First-principles data

1. indium copper oxide InCu₃O₂ (space group R3̄m, No. 166), (0001) slab, t_film = 13.1 Å: WC electron affinity 3.89 eV
2. BiSbSeTe₂ (space group R3m, No. 160), two-dimensional (2D) nanosheet, 3-layer: PBEsol+D3(BJ) (remark: doubtful) ionization energy 5.39 eV
3. TiV3O8 (space group Cmmm), Cl substituting for O (site 3 of 3), 1 in 16: HSEsol net spin moment of the cell 7 μB, largest spin moment on one atom 1.100 μB
4. GeTiO₃ (space group P4mm, No. 99): hybrid DFT (HSE06) (remark: doubtful: the step to a band edge, which was taken from another method's bands, may not hold here) calculated band gap 3.09 eV
5. zirconium cobalt germanide ZrCo₆Ge₆ (space group P6/mmm, No. 191): DFT (LDA) (remark: doubtful: the average over energy may be far from the value at the Fermi level itself, and can even change the other way) density of states within about 0.4 eV of the Fermi level 0.679 states/eV per atom
6. B20 CoSi (space group P213), Ni substituting for Co, 1 in 16: DFT (PBEsol) substitution energy 0.15 eV
7. In₅GaSbPAs₄ (space group Pm, No. 6): PBE+D3 (remark: doubtful: it includes the strain energy of another functional's geometry) energy of mixing from In5GaP2As4 and In5GaSb2As4 in the Pm structure 17.91 meV/atom
8. SnSiC₂ (space group P3m1, No. 156), neutral V_Sn (site 3 of 3), 36-atom supercell, referenced to the pure elements: DFT (PBEsol) formation energy 5.46 eV
9. WC-type NbN, Sn_Nb, +0.75% equibiaxial strain parallel to (0001), Sn doping level 25%: DFT (PBEsol) density of states within about 0.4 eV of the Fermi level 0.279 states/eV per atom
10. (100) rutile SnO₂ surface (space group P4₂/mnm, No. 136), t_film = 9.5 Å: HSE06@PBE ionization energy 9.33 eV; vs experiment: SnO2 (P42/mnm): ionisation energy 7.9 eV
11. RuCoAl₁₂ intermetallic (space group Amm2, No. 38): DFT (r2SCAN) density of states within about 0.4 eV of the Fermi level 0.320 states/eV per atom
12. SnGe₃Si₂N₈ (space group Pm, No. 6), Al_Si (site 1 of 2), site fraction 1/4: hybrid DFT (HSE06) calculated widest gap near the Fermi level 2.600 eV, calculated gap between filled and empty levels 0.000 eV, net spin moment of the cell 1 μB, largest spin moment on one atom 0.292 μB
13. WMoS₂Se₂ (space group Cm, No. 8), two-dimensional (2D) nanosheet, 2-layer: PBE+D3(BJ) mean distance to the nearest neighbour 2.443 Å, height between the outermost atoms 9.725 Å, mean spacing of the layers 6.265 Å
14. alpha-MgCl₂: hybrid DFT (HSE06) calculated band gap 7.03 eV; vs experiment: band gap 7.5 eV (estimated from Cl K X-ray emission and absorption spectra)
15. GaAl₇N₆P₂ (space group P1, No. 1), neutral V_N (site 5 of 6), supercell size: 32 atoms: HSEsol calculated gap between filled and empty levels 0.000 eV
16. Pb₂SnS₂Se (space group C2, No. 5): PET-OMat-S (machine-learned potential) volume 27.4 Å³ per atom